Calculated properties

MACE-MPA-0 (machine-learned potential) predicts that tetragonal Ir8CuAg (space group No. 83) (remark: without LO-TO splitting) has a highest phonon wavenumber at q = 0 (without LO–TO splitting) of 182 cm⁻¹.
N12 gives cubic NiCuGaAl (space group No. 216) a ΔEf of -0.39 eV/atom.
DFT (r2SCAN) gives cubic Ti4B3C (space group No. 221) a theoretical electronic band gap of 0.00 eV.
PET-OMat-S (machine-learned potential) predicts that cubic Ti2CoMg (space group No. 216) has a lowest zone-center optical phonon frequency (negative if imaginary) of 128.4 cm⁻¹.
EAM (force field) predicts that tetragonal Al4Ni3Ag (space group No. 115) has an average volume per atom of 14.9 Å3/atom.
DFT (r2SCAN) gives rhombohedral Ge3Si4C3 (space group No. 160) (at p = 1.5 GPa) a change in cell volume of -1.294 %.
DFT (PBEsol) predicts that CsSn2Br5 (space group I4/mcm) has a theoretical electronic band gap of 2.30 eV. When it is measured, the band gap is 3.3 eV (powder, diffuse reflectance).
PBEsol+D3(BJ) gives Cs3Rb2CuBiSb (space group R3m) a theoretical electronic band gap of 0.56 eV.